When vanadium mononitride (#186) (at 9 GPa) is calculated with BLYP, the volume is 10.7 Å³ per atom. Measurements on VN (Fm-3m) at ambient pressure find a volume of 8.79 Å³/atom (diffraction).
We ran DFT (PBE) on PbSnSTe (Pmmn) (+1.2% uniaxial strain along [001]) and found that its volume is 30.0 Å³ per atom.
When a freestanding sheet of TaMoSe4 is calculated with DFT (PBEsol), the density of states within about 0.2 eV of the Fermi level is 0.602 states/eV per atom.
When ScInO3 (#155) is calculated with SevenNet-l3i5 (machine-learned potential), the volume is 12.6 Å³ per atom.
We ran PW91 on a sheet of Hf6S10TeSe (+1% biaxial strain in its plane) (remark: doubtful) and found that its ionization potential is 6.00 eV.
We ran PET-OMAD-S (machine-learned potential) on CuSn4As3 (#187) and found that its lowest optical phonon at the zone centre (negative if imaginary) is -58.40 cm⁻¹.
We ran HSE06@PBE on MgZn2Te3 (#186) and found that its calculated smallest direct gap is 2.256 eV.
We ran DFT (PBEsol) on cubic perovskite calcium titanium oxide (remark: without LO-TO splitting) and found that its top optical phonon is 588 cm⁻¹.
When NaScO2 (#141) (at 1.5 GPa) is calculated with SevenNet-l3i5 (machine-learned potential), the volume is 11.5 Å³ per atom. Experiment gives NaScO2 (R-3m) at ambient pressure a volume of 11.77 Å³/atom (diffraction).
We ran PET-OMAD-S (machine-learned potential) on Cd6Sn2Se7Te (#6) and found that its shear modulus (Hill average) is 25.72 GPa, its Young's modulus (Hill average) is 67.42 GPa, its Poisson's ratio (Hill average) is 0.310, its longitudinal speed of sound in a polycrystal is 3.677 km/s, its transverse speed of sound in a polycrystal is 1.927 km/s and its elastic Debye temperature is 222.9 K.
We ran DFT (PBE) on In5Al2Sb7 (#160) and found that its volume is 34.6 Å³ per atom.
We ran GFN1-xTB (tight binding) on zinc-blende GaAs (F-43m) and found that its bulk modulus is 56 GPa. As measured, it has a bulk modulus of 75.3 GPa (298 K, adiabatic).
We ran DFT (PBEsol) on α-PbO2-type stannic oxide and found that its longest distance from O to its first shell of neighbours is 2.115 Å.
When Ir3VO8 (#65) (on the lattice of Nb3VO8) is calculated with DFT (PBE), the density of states within about 0.4 eV of the Fermi level is 0.559 states/eV per atom and the spin polarisation near the Fermi level is 18.59 %.
We ran DFT (PBE) on WC-type molybdenum phosphide (+2.4% biaxial strain in the (0001) plane, other dimensions held) (remark: without LO-TO splitting) and found that its top optical phonon is 376 cm⁻¹. When unstrained MoP (P-6m2) is measured, the highest zone-centre phonon is 409 cm⁻¹ (single crystal, Raman at room temperature).
We ran DFT (PBEsol) on Li2RhScO4 (#164) (at 7.5 GPa) and found that its change in volume is -5.042 %.